Within PBE+D3(BJ), ScNbPS2 [No. 160] (-1.5% biaxial strain in the (0001) plane) is found to have a volume of 18.2 Å³/atom.

Within DFT-LDA, cubic perovskite CsCaCl3 [Pm-3m] is found to have a volume of 28.8 Å³/atom.

GeNi3Si4 [No. 146] was studied in DFT-LDA, where its density of states within about 0.2 eV of the Fermi level equals 0.402 states/eV per atom.

Mg3Bi [No. 221] was studied in r2SCAN meta-GGA, where its computed band gap equals 0.00 eV.

Hg [P6/mmm] was studied in DFT (PBE) (remark: doubtful), where its lattice constant a equals 5.535 Å, its lattice constant c equals 3.253 Å, its mean distance to the nearest neighbour equals 3.215 Å and its shortest distance from Hg to another atom equals 3.196 Å.

Zn2SeTe [R3m] was studied in DFT (PBEsol), where its lattice constant a equals 4.145 Å, its lattice constant c equals 20.29 Å, its density equals 5.567 g/cm³ and its mean distance to the nearest neighbour equals 2.490 Å.

Within LAK, Ba2AuSbTe4 [No. 47] (remark: doubtful) is found to have a density of states within about 0.2 eV of the Fermi level of 0.241 states/eV per atom.

Within DFT (PBE), HfLu [No. 187] (on the lattice of HfZr) is found to have a mean distance to the nearest neighbour of 3.162 Å and a mean distance from the Lu site to its 12 nearest neighbours of 3.189 Å.

Within DFT-LDA, ordered Ge1.5Si1.5N4 [No. 5] is found to have a computed band gap of 2.80 eV.

Within SCAN, TiMoS2Se2 [No. 156] (+1.5% uniaxial strain along [11-20]) (remark: doubtful: the average over energy may be far from the value at the Fermi level itself, and can even change the other way) is found to have a density of states within about 0.4 eV of the Fermi level of 0.221 states/eV per atom.

SrAl2ZrO6 [Imm2] was studied in DFT (PBE), where its mean electron mass equals 1.28 m_e.

FeCoGeSi [No. 4] (+0.5% biaxial strain in the (001) plane) was studied in PET-OMat-S (machine-learned potential), where its energy relative to the unstrained cell equals 0.536 meV/atom and its mean in-plane stress, positive in tension equals 1.467 GPa.

ordered Zr0.25Ti0.75O2 [No. 65] (+3% shear strain between [100] and [010]) was studied in DFT (PBE), where its mean electron mass equals 0.94 m_e.

GeSb2S4 [No. 160] was studied in DFT-LDA, where its volume equals 21.6 Å³/atom.

A sheet of WTe2 (-1.6% uniaxial strain in its plane, at right angles to a shortest lattice vector) was studied in PET-OMat-S (machine-learned potential), where its energy relative to the unstrained cell equals 2.153 meV/atom and its uniaxial stress, positive in tension equals -1.249 N/m.

Gd3Co11Si4 [No. 191] was studied in PBE+U, where its largest spin moment on one atom equals 7.030 μB.

Within PET-OMat-S (machine-learned potential), Ta4Nb3C7 [R3m] is found to have an elastic constant C44 of 205.9 GPa, a Poisson's ratio (Hill average) of 0.263, a longitudinal speed of sound in a polycrystal of 6.813 km/s, a transverse speed of sound in a polycrystal of 3.865 km/s and an elastic Debye temperature of 569.9 K.

MnSnO3 [R3c] (-1% biaxial strain in the (0001) plane) was studied in SevenNet-l3i5 (machine-learned potential), where its volume equals 12.2 Å³/atom. When unstrained MnSnO3 (R-3) is measured, the volume is 12.02 Å³/atom (diffraction).

LaPb2TaO6 [R3] (R3 order with 59% unlike pairs) was studied in DFT (PBE), where its volume equals 16.0 Å³/atom.

ordered W0.5Mo0.5SeTe [No. 156] was studied in GLLB-SC, where its computed band gap equals 0.99 eV.

Within SevenNet-l3i5 (machine-learned potential), Ru3NiGeSi3 [No. 6] is found to have a volume of 13.7 Å³/atom.

ZnGeN2 [R-3m] was studied in PBE+D3(BJ), where its elastic Debye temperature equals 597.3 K.

Mo3ReS4Te4 [No. 6] (+0.8% biaxial strain in the (001) plane) was studied in r2SCAN+D3(BJ), where its volume equals 21.5 Å³/atom.

Mg5Cd2O7 [No. 12] was studied in DFT (PBEsol), where its lattice constant a equals 9.830 Å, its lattice constant b equals 4.395 Å, its lattice constant c equals 6.898 Å, its density equals 5.161 g/cm³, its mean distance to the nearest neighbour equals 2.095 Å and its β of the conventional cell equals 98.23 °.

ordered PtGe0.5Si0.5 [No. 51] (-2% biaxial strain in the (001) plane) was studied in DFT (PBEsol), where its computed band gap equals 0.00 eV.

AgInBr2 [No. 164] was studied in optB88-vdW, where its volume equals 29.2 Å³/atom.

Within revPBE, TiTaMo6 [No. 123] (at 1.5 GPa) is found to have a density of states within about 0.2 eV of the Fermi level of 0.578 states/eV per atom.

GeHf2N4 [No. 122] was studied in PBE0@PBE, where its computed band gap equals 3.55 eV.

Within HSE06@PBE, Ba2OI2 [Cmmm] (+2% uniaxial strain along [010], other dimensions held) is found to have a computed smallest direct gap of 3.555 eV.

Within DFT (PBE), BNbC2 [P63mc] is found to have an energy of formation of 0.51 eV/atom.

Within r2SCAN meta-GGA, MnP-type PtSi is found to have a lattice constant a of 5.611 Å, a lattice constant b of 3.612 Å, a lattice constant c of 5.959 Å, a density of 12.28 g/cm³, a mean distance to the nearest neighbour of 2.418 Å and a shortest distance from Pt to another atom of 2.418 Å. Experiment gives PtSi (Pnma) a = 5.595, b = 3.603, c = 5.932 Å (diffraction, on the paper's own axes) and a density of 12.4 g/cm³ (orthorhombic, 298 K).

Within Tersoff (force field), ordered Si0.5Ge0.5 [No. 51] (+1% biaxial strain in the (001) plane) is found to have an energy relative to the unstrained cell of 1.973 meV/atom and a mean in-plane stress, positive in tension of 1.472 GPa.